First-principles data

Crystal & Symmetry & Case & lab value & Functional & Remark & Result \\
\hline
Cd1 Ge1 O6 Te1 & P312 & - & - & LDA & - & E_f -1.6 eV atom⁻¹ \\
FePdMn2N & P4/mmm & - & - & LDA & doubtful & cell volume per atom 10 Å^3/atom \\
In1 Mg1 Ni1 Pt1 & F4̄3m & -1% [111] uniaxial strain & - & r2SCAN & - & electronic density of states near the Fermi level (within about 0.2 eV) 0.499 states/eV per atom; mean carrier speed at the Fermi energy 6.843 10⁵ m/s; E_strained − E_unstrained 0.948 meV per atom; tension-positive uniaxial stress -1.964 GPa \\
Pt2 S3 Se3 Sn1 & P3m1 & (0001) plane strained biaxially by -2.4%, remaining dimensions unchanged & - & LDA & - & computed lowest direct bandgap 0.882 eV \\
orthorhombic CsPbBr3 & Pnma & -1.6% uniaxial strain along [010] & - & PBEsol & - & threshold energy for strong absorption (10 per micrometer) 3.670 eV; optical reflectivity at a wavelength of 589 nm 15.70 %; index of refraction at 589 nm 2.313; k (589 nm) 0.000; index of refraction at 193 nm 1.132; k (193 nm) 0.850 \\
Ge3 S1 Sn3 Te5 & Cm & - & - & PBEsol & - & cell volume per atom 27 Å^3/atom \\
Ba1 Ca1 Ge1 S4 & P2₁/m & -1% [100] uniaxial strain & - & evGW0@PBEsol & - & computed lowest direct bandgap 4.318 eV \\
Ag5 Si2 & P1̄ & - & - & SG4 & doubtful: it includes the strain energy of another functional's geometry & E_f 0.1 eV atom⁻¹ \\
Hf5C4N & R-3m & - & - & PET-OMat-S (machine-learned potential) & - & incompressibility 237 GPa \\
K2 O5 Zr2 & C2/m & - & K2 O5 Zr2 (Pnna): volume = 15.36 Å³/atom (diffraction) & TPSS & - & cell volume per atom 19 Å^3/atom \\
In2 S2 Se1 & R3̄m & constrained to the Sb₂S₂Se lattice & - & rev-vdW-DF2 & - & computed lowest direct bandgap 0.644 eV \\
Cd3PbS2Te2 & R3m & - & - & AM05 & - & effective mass of electrons 0.17 m_e \\
Cl6 Mn1 Ti1 & R3̄ & - & - & PBE0 & - & net spin moment 0.6 μB per atom \\
Ag1 Al1 Ge1 S4 & I4̄ & +2% [001] uniaxial strain & - & SCAN0 & - & threshold energy for strong absorption (10 per micrometer) 4.390 eV; optical reflectivity at a wavelength of 589 nm 16.79 %; index of refraction at 589 nm 2.389; k (589 nm) 0.000; index of refraction at 193 nm 2.900; k (193 nm) 1.165 \\
In2 O7 Si2 & Fd3̄m & P = 10 GPa & - & PBEsol & - & mh* (harmonic average over directions) 1.552 m_e \\
Au6 La2 Zn1 & P3̄m1 & - & - & HSE06 & - & cell volume per atom 22 Å^3/atom \\
Na1 O3 U1 & Pm3̄m & - & - & HISS & - & computed Eg 5.1 eV \\
V2ReAl & P42/mmc & - & - & TM & - & E_f -0.3 eV atom⁻¹ \\
Bi1 F1 Pb1 Se2 & P4/nmm & - & - & PBEsol & - & E_f -1.0 eV atom⁻¹ \\
O8 Ti1 Zr3 & P4̄3m & (001) biaxial strain, ε = +2.4% & - & rigid-ion Morse (force field) & - & cell volume per atom 11 Å^3/atom \\
Hf1 Mo1 O8 Ti1 Zr1 & P222 & +1.6% [010] uniaxial strain & - & r2SCAN & - & max. atomic spin moment ms 1.191 Bohr magnetons; E_strained − E_unstrained 2.320 meV per atom; tension-positive uniaxial stress 4.264 GPa \\
Ga1 In1 Se2 Te1 & Cm & - & - & HSEsol & - & computed Eg 0.0 eV \\
Sr2Ca2Sb2S & I4/mmm & +4.5% shear strain between [001] and [110] & - & PET-OMAD-S (machine-learned potential) & - & E_strained − E_unstrained 3.916 meV per atom; shear stress σs 0.858 GPa \\
As5 B1 Ga3 In1 & R3m & P = 8 GPa & - & r2SCAN & - & electronic density of states near the Fermi level (within about 0.2 eV) 0.024 states/eV per atom \\